DFT results

Compound & Symmetry & Case & experiment & Functional & Remark & Result \\
\hline
ordered PtS0.5Se1.5 & P2/m, No. 10 & sheet, 2 monolayers & - & LDA & - & VBM depth below vacuum 5.44 eV \\
Cs3Rb3Cl3IBr2 & Cmm2, No. 35 & - & - & PBE & - & electron effective mass 0.33 m0 \\
wurtzite AlP & P63mc, No. 186 & Sn substitutional on Al, Sn doping level: 5.56% & undoped AlP (F-43m): band gap = 2.5 eV (4 K, excitonic edge of the indirect gap) & PBEsol & - & theoretical largest gap near E_F 1.431 eV; theoretical electronic gap between occupied and empty levels 0.000 eV \\
Cd3SSeTe & Cm & - & - & SevenNet-l3i5 (machine-learned potential) & - & Hill-averaged shear modulus G_H 13.68 GPa; Young's modulus E in the Hill approximation 37.16 GPa; Poisson's ratio from the Hill-averaged bulk and shear moduli 0.358; aggregate compressional wave velocity V_P 3.443 km/s; S-wave velocity of the polycrystalline material 1.619 km/s; elastic Debye temperature θ_D 173.6 K \\
ordered Ga1.5Al0.5O3 & Cm, No. 8 & - & - & GFN1-xTB (tight binding) & - & volume 11.1 Å³/atom \\
Ti2ZrCN2 & I4mm & - & - & PBEsol & - & formation energy per atom -1.61 eV atom⁻¹ \\
CdMgZn2O4 & Amm2 & - & - & PBE & - & volume 14.1 Å³/atom \\
ordered BiBr0.5I2.5 & Cm, No. 8 & sheet, 4 monolayers & - & r2SCAN+rVV10 & doubtful & conduction band minimum below the vacuum level 4.32 eV \\
theta-Al2O3 & C2/m & (110) surface, 11.4 Å film & Al2O3 (amorphous): electron affinity = 3 eV & PBE & - & conduction band minimum below the vacuum level 3.15 eV \\
Li4AgCuBi2 & R3m, No. 160 & - & - & PET-OMat-S (machine-learned potential) & - & C44 13.29 GPa \\
2H-SiC & - & (10-10) facet, slab thickness 5.4 Å, H-passivated & - & HSEsol & - & VBM depth below vacuum 5.73 eV \\
MgFeO2 & R-3m & (11-20) surface, 8.9 Å film & - & PBEsol & - & density of states within about 0.2 eV of the Fermi energy 0.204 states/eV per atom; spin polarization around the Fermi energy -96.54 %; maximum atom-resolved spin moment 3.600 μ_B \\